DFT-PBEsol predicts that SnHfPb$_2$O$_6$ (P4/mmm) (at 15 GPa) has a harmonic average of the effective mass of holes over crystal directions of 0.447 mₑ.
PBE+D3(BJ) gives ordered InSe$_{0.5}$S$_{0.5}$ (P-6m2) a lowest optical phonon frequency at Γ (imaginary shown as negative) of 20.18 cm^-1.
When Mg3Sb2 (P-3m1) is measured, the volume is 26.18 Å³/atom (diffraction). vdW-DF-C09 gives α-Mg$_3$Sb$_2$ a V/N of 26.3 Å3/atom.
HSE06@PBE gives MgGeO$_2$ (Cm) a calculated band-gap energy of 2.15 eV.